{"formula": "Ag6GeSO8", "sg": "I41/amd", "case": "+1% biaxial strain in the (001) plane", "xc": "SevenNet-l3i5 (machine-learned potential)", "V/N [Å³ per atom]": 14.8, "observed": "unstrained Ag6GeSO8 (I41/amd): volume = 14.42 Å³/atom (diffraction)"}
{"formula": "B2 PbTe", "case": "at 3 GPa", "xc": "r2SCAN meta-GGA", "V/N [Å³ per atom]": 29.8, "observed": "PbTe (Fm-3m) at ambient pressure: volume = 29.18 Å³/atom (diffraction)"}
{"formula": "orthorhombic LiCaCl3", "sg": "Cmc21, no. 36", "xc": "rev-vdW-DF2", "V/N [Å³ per atom]": 22.2}
{"formula": "hexagonal Mg4AlGaO7", "sg": "P63/mmc, no. 194", "xc": "DFT (PBEsol)", "V/N [Å³ per atom]": 11.0}
{"formula": "tetragonal SrIr2P2", "sg": "I4/mmm, no. 139", "case": "under uniaxial strain of -1.5% in the [110] direction", "xc": "r2SCAN meta-GGA", "V/N [Å³ per atom]": 18.6}
{"formula": "CdSbS2Cl", "sg": "C2/m", "xc": "SOGGA", "V/N [Å³ per atom]": 22.7, "observed": "CdSbS2Cl (Pnma): volume = 23.80 Å³/atom (293 K, diffraction)"}
{"formula": "Ti2Co5NiAl4", "sg": "I4/mmm", "case": "+1% uniaxial strain along [001]", "xc": "DFT (PBEsol)", "V/N [Å³ per atom]": 11.9}
{"formula": "orthorhombic ordered MnS0.5Te0.5", "sg": "Pmc21, no. 26", "xc": "DFT (PBEsol)", "V/N [Å³ per atom]": 25.4}
{"formula": "orthorhombic Ta3Mo5", "sg": "Imm2, no. 44", "case": "at 8 GPa", "xc": "r2SCAN meta-GGA", "V/N [Å³ per atom]": 15.9}
{"formula": "trigonal Nb6C5S", "sg": "P-31m, no. 162", "xc": "DFT (PBEsol)", "V/N [Å³ per atom]": 11.7}
{"formula": "In2O3", "sg": "Cmc21", "xc": "HSE06 hybrid DFT", "V/N [Å³ per atom]": 19.6, "observed": "In2O3 (R-3c): volume = 12.61 Å³/atom (diffraction)"}
{"formula": "triclinic C12H11Cl3CoN6", "sg": "P-1, no. 2", "case": "at 2 GPa", "xc": "rVV10", "V/N [Å³ per atom]": 10.5, "observed": "C12H11Cl3CoN6 (P-1) at ambient pressure: volume = 11.87 Å³/atom (100 K, diffraction)"}
{"formula": "orthorhombic PtSn4", "sg": "Ccce, no. 68", "xc": "PET-OMat-S (machine-learned potential)", "V/N [Å³ per atom]": 24.8, "observed": "volume = 23.39 Å³/atom (diffraction)"}
{"formula": "demicheleite-(Br) (BiSBr)", "sg": "Pnma, no. 62", "xc": "rev-vdW-DF2", "V/N [Å³ per atom]": 27.3, "observed": "volume = 26.00 Å³/atom (diffraction)"}
{"formula": "tetragonal Sc5Cu4Al", "sg": "P4/mmm, no. 123", "case": "under uniaxial strain of +3% in the [100] direction", "xc": "DFT (PBEsol)", "V/N [Å³ per atom]": 17.2}
{"formula": "tetragonal Pd12AuSn3", "sg": "P4/mmm, no. 123", "xc": "SOGGA", "V/N [Å³ per atom]": 15.4}
{"formula": "trigonal Mo3S2Te4", "sg": "P3m1, no. 156", "case": "at 1.5 GPa", "xc": "rev-vdW-DF2", "V/N [Å³ per atom]": 22.6}
{"formula": "B2 TiAu", "sg": "Pm-3m, no. 221", "xc": "DFT-LDA", "remark": "doubtful", "V/N [Å³ per atom]": 16.3, "observed": "volume = 17.23 Å³/atom (diffraction)"}
{"formula": "tetragonal LaCu2BiO2Se2", "sg": "P4mm, no. 99", "xc": "r2SCAN meta-GGA", "V/N [Å³ per atom]": 17.8}
{"formula": "tetragonal Zr2TiCu3", "sg": "P4/mmm, no. 123", "xc": "SevenNet-l3i5 (machine-learned potential)", "V/N [Å³ per atom]": 16.6}
{"formula": "tetragonal FePd4Ni4", "sg": "I4/mmm, no. 139", "xc": "PET-OMat-S (machine-learned potential)", "V/N [Å³ per atom]": 13.1}
{"formula": "rhombohedral Sr2BiI", "sg": "R-3m, no. 166", "xc": "r2SCAN meta-GGA", "V/N [Å³ per atom]": 41.3}
{"formula": "orthorhombic SnTe", "sg": "Pnma, no. 62", "xc": "r2SCAN+rVV10", "V/N [Å³ per atom]": 32.4, "observed": "SnTe (Fm-3m): volume = 31.45 Å³/atom (diffraction)"}
{"formula": "hexagonal MgPd3", "sg": "P63/mmc, no. 194", "xc": "PET-OMat-S (machine-learned potential)", "V/N [Å³ per atom]": 15.7}